* monoclinic AlGa2P2Sb (space group Cm, No. 8): PET-MAD-S 1.6 (machine-learned potential) (remark: without LO-TO splitting) highest optical phonon frequency at Γ 420 cm-1
* orthorhombic VTiW2O8 (space group Cmm2, No. 35): PET-OMAD-S (machine-learned potential) (remark: without LO-TO splitting) highest optical phonon frequency at Γ 773 cm-1
* tetragonal Pb3Si7 (space group I-4m2, No. 119): PET-OMat-S (machine-learned potential) (remark: without LO-TO splitting) highest optical phonon frequency at Γ 491 cm-1
* K2CdHgCl6 (space group P4/mmm): PBEsol (remark: without LO-TO splitting) highest optical phonon frequency at Γ 255 cm-1
* tetragonal ordered In0.5Al0.5P (space group P-4m2, No. 115), -2% uniaxial strain parallel to [001]: MACE-MPA-0 (machine-learned potential) (remark: without LO-TO splitting) highest optical phonon frequency at Γ 396 cm-1
* alpha-aluminium hydride, +2% uniaxial strain parallel to [0001]: PBE (remark: without LO-TO splitting) highest optical phonon frequency at Γ 1963 cm-1
* cubic AlMo2Ru (space group Fm-3m, No. 225): PBEsol (remark: without LO-TO splitting) highest optical phonon frequency at Γ 319 cm-1
* rhombohedral In5PAs3Sb (space group R3m, No. 160): r2SCAN (remark: without LO-TO splitting) highest optical phonon frequency at Γ 307 cm-1
* cubic strontium titanium oxide, -2% (001) biaxial strain: LDA (remark: without LO-TO splitting) highest optical phonon frequency at Γ 621 cm-1; vs measured: unstrained SrTiO3 (cubic perovskite, Pm-3m): highest zone-centre phonon = 546 cm⁻¹ (earlier experimental reports)
* trigonal MoSnCaO6 (space group P312, No. 149): PBEsol (remark: without LO-TO splitting) highest optical phonon frequency at Γ 732 cm-1
* cubic ZnSO4 (anhydrous zinc sulfate) (space group F-43m, No. 216), under an applied pressure of 6 GPa: PET-OMat-S (machine-learned potential) (remark: without LO-TO splitting) highest optical phonon frequency at Γ 1191 cm-1
* trigonal InBNSb (space group P3m1, No. 156), +2.4% (0001) biaxial strain: PBEsol (remark: without LO-TO splitting) highest optical phonon frequency at Γ 845 cm-1
* hexagonal Al2CO (aluminum monoxycarbide) (space group P-6m2, No. 187), under an applied pressure of 6 GPa: PBEsol (remark: without LO-TO splitting) highest optical phonon frequency at Γ 782 cm-1
* CdBrI, atomically thin sheet: WC (remark: without LO-TO splitting) highest optical phonon frequency at Γ 171 cm-1
* trigonal AlSc5N6 (space group P31m, No. 157): PET-OMAD-S (machine-learned potential) (remark: without LO-TO splitting) highest optical phonon frequency at Γ 661 cm-1
* tetragonal RuVLa2O6 (space group P4/mmm, No. 123): PET-OMat-S (machine-learned potential) (remark: not the ground state; without LO-TO splitting) highest optical phonon frequency at Γ 710 cm-1
* tetragonal SnZnO2 (space group P4mm, No. 99), under an applied pressure of 6 GPa: rev-vdW-DF2 (remark: without LO-TO splitting) highest optical phonon frequency at Γ 530 cm-1
* TaAsCl, atomically thin sheet, +0.8% uniaxial strain along the shortest lattice vector: PBEsol (remark: doubtful: the cells may differ in a second way, such as a distortion that only some of them made, so their differences needn't come from the stated change; without LO-TO splitting) highest optical phonon frequency at Γ 313 cm-1
* tetragonal ordered AlP0.6As0.4 (space group I-4m2, No. 119): PET-MAD-S 1.6 (machine-learned potential) (remark: without LO-TO splitting) highest optical phonon frequency at Γ 475 cm-1
* BAl3P2As2 (space group P3m1): PBEsol (remark: without LO-TO splitting) highest optical phonon frequency at Γ 673 cm-1
* hexagonal ZrN (zirconium mononitride) (space group P6_3/mmc, No. 194), +0.5% uniaxial strain parallel to [0001]: rev-vdW-DF2 (remark: without LO-TO splitting) highest optical phonon frequency at Γ 623 cm-1
* orthorhombic CaNaI3 (space group Pnma, No. 62): PET-OMAD-S (machine-learned potential) (remark: without LO-TO splitting) highest optical phonon frequency at Γ 212 cm-1
* Cs2HgF4 (space group I4/mmm), +1.5% biaxial strain in the (001) plane: LDA (remark: without LO-TO splitting) highest optical phonon frequency at Γ 364 cm-1
* Mg2HgSeTe2 (space group P3m1): PBEsol (remark: without LO-TO splitting) highest optical phonon frequency at Γ 268 cm-1
* FeSe (ferrous selenide), atomically thin sheet: PBE (remark: doubtful; without LO-TO splitting) highest optical phonon frequency at Γ 328 cm-1
* rhombohedral AlInMgO4 (space group R3m, No. 160): PBEsol (remark: without LO-TO splitting) highest optical phonon frequency at Γ 702 cm-1
* trigonal LiInS2 (lithium indium sulfide) (space group P3m1, No. 156): LDA (remark: without LO-TO splitting) highest optical phonon frequency at Γ 442 cm-1; vs measured: LiInS2 (Pna21): highest zone-centre phonon = 400.4 cm⁻¹ (single crystal, polarized infrared reflectivity fit)
* anti-CdI2-type argentous oxide, +4.5% (0001) biaxial strain: LDA (remark: without LO-TO splitting) highest optical phonon frequency at Γ 330 cm-1; vs measured: unstrained Ag2O (Pn-3m): highest zone-centre phonon = 540 cm⁻¹ (powder, 300 K, far-infrared absorption)
* rhombohedral Al2In2SbAs3 (space group R3m, No. 160): PET-OMat-S (machine-learned potential) (remark: without LO-TO splitting) highest optical phonon frequency at Γ 342 cm-1
* 3C-silicon carbide (space group F-43m, No. 216), +0.5% (001) biaxial strain: PBEsol+D3 (remark: without LO-TO splitting) highest optical phonon frequency at Γ 808 cm-1; vs measured: unstrained SiC (3C (zinc blende), F-43m): highest zone-centre phonon = 797.5 cm⁻¹ (292 K, FTIR reflectance)
* monoclinic VTiHf2O8 (space group P2/m, No. 10): SevenNet-0 (machine-learned potential) (remark: without LO-TO splitting) highest optical phonon frequency at Γ 751 cm-1
* WZ gallium(III) arsenide, -2% (10-10) biaxial strain: Tersoff (force field) (remark: without LO-TO splitting) highest optical phonon frequency at Γ 361 cm-1; vs measured: GaAs (P63mc): highest zone-centre phonon = 267 cm⁻¹ (nanostructure, Raman scattering at room temperature)